Calculated properties

Task: estimate the r2SCAN meta-GGA result for Ba2Ge2Bi (P2_1/c).
Answer: total magnetic moment per atom 0.00 μB/atom

Q: What does r²SCAN+U give for HfVO3 (R-3)?
A: The formation energy is -3.13 eV/atom.

Q: What does r²SCAN+rVV10 give for K4Mg2OsTaO6F6 (P4/nmm)?
A: The formation energy is -2.92 eV/atom.

Task: estimate the r2SCAN meta-GGA result for MoNiIrSi2 (Pmc2_1).
Answer: total magnetic moment per atom 0.00 μB/atom

Task: estimate the r2SCAN meta-GGA result for Fe2Ni2Ir (P42/mnm).
Answer: V/N 12.0 Å3/atom

Q: What does r2SCAN meta-GGA give for the (001) surface plane of cobalt diselenide (CoSe2) (Pbca)?
A: The specific surface energy is 0.41 J m⁻².

Task: estimate the r2SCAN meta-GGA result for Ta3V (C2/m).
Answer: D_calc 14.38 g/cc, decomposition energy ΔEd (compound minus competing phases) 27 meV per atom, E_coh 7.17 eV/atom and total density of states (TDOS) at EF 0.72 per eV per atom

Task: estimate the r2SCAN meta-GGA result for ZnGaN2 (P-3m1).
Answer: total magnetic moment per atom 0.00 μB/atom

Q: What does r2SCAN meta-GGA give for Y3Ni2Al3O12 (R-3)?
A: The calculated Eg^dir is 0.56 eV.

Task: estimate the r²SCAN+U result for Y3NiO6 (P2_1/c) (remark: the magnetic order is undecided).
Answer: total magnetic moment per atom 0.10 μB/atom

Task: estimate the r2SCAN meta-GGA result for LuRu3B2 (P6/mmm).
Answer: total magnetic moment per atom 0.00 μB/atom

Q: What does r2SCAN meta-GGA give for CrGa4Ge (Cm)?
A: The formation energy is -0.01 eV/atom.

Q: What does r²SCAN+U give for La4MgMo2O12 (P-1)?
A: The shear elastic modulus is 53 GPa and the Young's modulus E is 137 GPa.

Task: estimate the r2SCAN meta-GGA result for SrPd2Ge2 (I4/mmm).
Answer: total magnetic moment per atom 0.00 μB/atom

Q: What does HSE06 hybrid DFT give for Ba2Sm2Fe4O11 (P4/mmm) (remark: 4f levels left out)?
A: The calculated Eg^dir is 3.14 eV.

Q: What does r²SCAN+rVV10 give for SiB2O5 (P4122) (no spin)?
A: The calculated VBM–CBM gap is 6.38 eV.

Q: What does r2SCAN meta-GGA give for Ca2SiO4 (P-3m1)?
A: The r2SCAN-calculated ε_inf is 3.11.

Q: What does r²SCAN, by a search for non-collinear orders give for Mg8Fe2O11 (P-1)?
A: The net magnetisation with non-collinear spins allowed is 0.00 μB per formula unit.

Task: estimate the r2SCAN meta-GGA result for VFe (I4/mcm).
Answer: V/N 12.7 Å3/atom
Experimentally, VFe (Pm-3m) has a volume of 12.32 Å³/atom (diffraction).

Q: What does r²SCAN+rVV10 give for PdGaF7 (C2)?
A: The V/N is 11.5 Å3/atom.

Task: estimate the r2SCAN meta-GGA result for ZrMo2N4 (Pbcm).
Answer: D_calc 7.13 g/cc, decomposition energy ΔEd (compound minus competing phases) -168 meV per atom and E_coh 6.30 eV/atom

Q: What does r2SCAN meta-GGA give for LaTa2NbN6 (P-1)?
A: The D_calc is 7.98 g/cc, the decomposition energy ΔEd (compound minus competing phases) is -44 meV per atom and the E_coh is 6.89 eV/atom.

Q: What does r²SCAN+rVV10 give for LaHfO2(AsO4) (C2/c)?
A: The D_calc is 7.19 g/cc, the decomposition energy ΔEd (compound minus competing phases) is 44 meV per atom and the E_coh is 6.47 eV/atom.

Task: estimate the r²SCAN+rVV10 result for VTe2 (Pa-3).
Answer: V/N 25.7 Å3/atom
As measured, VTe2 (C2/m) has a volume of 24.47 Å³/atom (diffraction).

Q: What does r²SCAN+rVV10 give for La2Th3 (I4/mmm)?
A: The bulk modulus B is 40 GPa.

Q: What does r²SCAN+rVV10 give for Ta2O5(CO2) (P-1)?
A: The total magnetic moment per atom is 0.00 μB/atom.

Q: What does r2SCAN meta-GGA give for rubidium silicofluoride (Rb2SiF6) (Immm)?
A: The D_calc is 3.30 g/cc and the E_coh is 4.54 eV/atom.
In experiments on Rb2SiF6 (Fm-3m), the density is 3.3383 g/cm³ (293 K).

Q: What does r2SCAN meta-GGA give for Ba2CaRuSb3 (Cmcm)?
A: The D_calc is 5.51 g/cc, the decomposition energy ΔEd (compound minus competing phases) is 331 meV per atom, the E_coh is 3.57 eV/atom and the total density of states (TDOS) at EF is 0.30 per eV per atom.

Q: What does r2SCAN meta-GGA give for Pt3RhO5 (P4_2/mmc)?
A: The calculated VBM–CBM gap is 0.00 eV.

Task: estimate the r²SCAN+rVV10 result for Ni2ZnAs2 (Pnnm).
Answer: formation energy -0.22 eV/atom

Q: What does r²SCANh give for CdAuS2 (P-1)?
A: The calculated Eg^dir is 1.50 eV, the D_calc is 7.00 g/cc and the decomposition energy ΔEd (compound minus competing phases) is 101 meV per atom.

Task: estimate the r2SCAN meta-GGA result for Cr3GaC (Pm-3m).
Answer: V/N 12.3 Å3/atom